trigonal Cd1 P2 Se3 (P3) / r2SCANh / theoretical E_g^dir: 2.62 eV / density: 3.81 g/cm³ / formation energy with respect to competing phases: 30 meV/atom
tetragonal Be1 Te2 Zn1 (P-4m2) / HSE06 / theoretical E_g^dir: 2.79 eV
tetragonal Al2 Mn1 N4 Sn1 (I-4) / HSE06 / theoretical E_g^dir: 2.15 eV
CaHfN2 (R-3m) / HSE06 / theoretical E_g^dir: 2.34 eV / theoretical E_gap with SO coupling: 1.40 eV
Sn2GeI6 (Fddd) / HSE06 / theoretical E_g^dir: 2.51 eV
monoclinic Hf1 La2 Mg2 O12 W1 Zn2 (P2/c) / HSE06 / theoretical E_g^dir: 3.84 eV
triclinic B1 Bi3 Ge5 O18 Po1 (P1) / r2SCANh / theoretical E_g^dir: 4.35 eV / density: 6.30 g/cm³ / formation energy with respect to competing phases: 42 meV/atom
orthorhombic Dy1 In3 O6 (Pcca) / HSE06 (remark: 4f levels left out) / theoretical E_g^dir: 3.12 eV / theoretical E_gap with SO coupling: 3.11 eV
triclinic As6 Ca9 O26 Zn1 (P1) / HSE06 / theoretical E_g^dir: 4.23 eV / theoretical E_gap with SO coupling: 4.22 eV
rhombohedral ordered Ga0.5Al0.5Sb (R3m) / HSE06+D3 / theoretical E_g^dir: 1.21 eV / theoretical E_gap with SO coupling: 0.98 eV / density: 5.07 g/cm³ / formation energy with respect to competing phases: 4 meV/atom
monoclinic B2 O6 Pb1 Zn1 (P2/c) / HSE06 / theoretical E_g^dir: 2.46 eV / theoretical E_gap with SO coupling: 2.33 eV
monoclinic H1 In1 O5 Se1 (P21/c) / HSE06+D3 / theoretical E_g^dir: 4.65 eV / theoretical E_gap with SO coupling: 4.64 eV / density: 4.56 g/cm³ / formation energy with respect to competing phases: -20 meV/atom
monoclinic La2 O3 (C2/m) / HSE06 / theoretical E_g^dir: 4.46 eV; vs observed: La2 O3 (C-form, Ia-3): optical gap 5.6 eV (film, onset of strong absorption, UV absorption edge)
tetragonal Al1 Li1 Te4 Zn2 (I-42m) / r²SCAN / theoretical E_g^dir: 2.14 eV
LiZnP (F-43m) / HSE06 / theoretical E_g^dir: 2.65 eV
orthorhombic K1 Mg4 P3 (Cmcm) / HSE06 / theoretical E_g^dir: 2.42 eV
tetragonal K2 O3 Sn2 (P42/nnm) / HSE06 / theoretical E_g^dir: 1.79 eV / theoretical E_gap with SO coupling: 1.78 eV
tetragonal Cd1 Ge1 N2 (I-42d) / r²SCAN / theoretical E_g^dir: 1.18 eV
tetragonal Ge2 O6 Ti1 (P42/mnm) / HSE06 / theoretical E_g^dir: 3.31 eV / theoretical E_gap with SO coupling: 3.31 eV / density: 5.54 g/cm³ / formation energy with respect to competing phases: 39 meV/atom
TiVO4 (Pma2) / HSE06 / theoretical E_g^dir: 2.65 eV / density: 4.05 g/cm³ / formation energy with respect to competing phases: 27 meV/atom
orthorhombic As1 Li1 Sr1 (Pnma) / r2SCANh / theoretical E_g^dir: 1.94 eV / theoretical E_gap with SO coupling: 1.87 eV / density: 4.05 g/cm³ / formation energy with respect to competing phases: -64 meV/atom
rhombohedral As1 Hf1 N1 Zn1 (R-3m) / HSE06 / theoretical E_g^dir: 1.04 eV / theoretical E_gap with SO coupling: 0.00 eV
cubic Bi4 Br9 Ca12 K3 Se3 (Pm-3n) / HSE06 / theoretical E_g^dir: 2.32 eV
orthorhombic Lu2 S2 Se1 (Immm) / HSE06 / theoretical E_g^dir: 3.22 eV / theoretical E_gap with SO coupling: 2.51 eV
RbCuMo2O8 (P-3) / HSE06 / theoretical E_g^dir: 2.72 eV
K2Pd3Se4 (Fmmm) / HSE06 / theoretical E_g^dir: 1.70 eV / theoretical E_gap with SO coupling: 1.45 eV
monoclinic H2 O4 Rh1 Tl1 (Pc) / HSE06 / theoretical E_g^dir: 2.09 eV
NaSi2(AsO4)3 (R-3) / HSE06 / theoretical E_g^dir: 5.82 eV
tetragonal In1 Mg1 S4 Sc1 (P4122) / HSE06 / theoretical E_g^dir: 3.13 eV / theoretical E_gap with SO coupling: 3.13 eV
rhombohedral Hf1 S2 (R-3m) / HSE06+D3 / theoretical E_g^dir: 2.77 eV / theoretical E_gap with SO coupling: 1.44 eV / density: 6.18 g/cm³ / formation energy with respect to competing phases: 11 meV/atom; vs observed: Hf1 S2 (C6): band gap 1.96 eV (indirect); Hf1 S2 (P-3m1): density 6.03 g/cm³
orthorhombic Na1 Nb1 O3 (Pnma) / HSE06 / theoretical E_g^dir: 3.45 eV; vs observed: Na1 Nb1 O3 (Pbcm): smallest direct gap 4.45 eV (295 K, spectroscopic ellipsometry)
orthorhombic B1 Li1 S4 Zn2 (Pmc21) / HSE06 / theoretical E_g^dir: 4.33 eV / density: 3.29 g/cm³ / formation energy with respect to competing phases: 16 meV/atom